First-principles data

stannic oxide (Fd-3m)
functional: rigid-ion Morse (force field)
V/N: 15 Å^3/atom
experiment: SnO2 (P42/mnm): volume 11.91 Å³/atom (diffraction)

indium gallium aluminum antimonide (In2Ga2AlSb5) (C2)
functional: r2SCAN
V/N: 31 Å^3/atom

Co5Al intermetallic (P-62m), under 4 GPa pressure
functional: PBEsol
lattice parameter along the a axis: 4.268 Å
length of lattice vector c: 3.997 Å
crystallographic density D_x: 8.468 g/cc
average nearest-neighbor distance: 2.446 Å
minimum distance from Al to its nearest neighbors: 2.464 Å
longest Al bond length in the first coordination shell: 2.470 Å

C5GeSi4 (P3m1)
functional: PBEsol
remark: without LO-TO splitting
highest Γ-point phonon frequency: 913 cm-1

Au2Bi2O2SSe (P4mm), on the lattice of Ag2Bi2O2SSe
functional: HSE06+D3
computed smallest valence-to-conduction band gap at the same k-point: 1.050 eV

YNiCu intermetallic (Pmma)
functional: WC
remark: doubtful: it includes the strain energy of another functional's geometry
ΔE_f: -0.3 eV per atom

strontium ruthenium oxide (Sr3RuO6) (C2/m), uniaxial strain ε = -1.5% along [100]
functional: PBEsol+DMFT
max. long-lived d moment (PM state): 1.460 Bohr magnetons
max. d-shell μ_inst: 2.113 Bohr magnetons

CdGeS2 (P4/mmm), on the lattice of MgGeS2
functional: HSE06
computed band-gap energy: 0.0 eV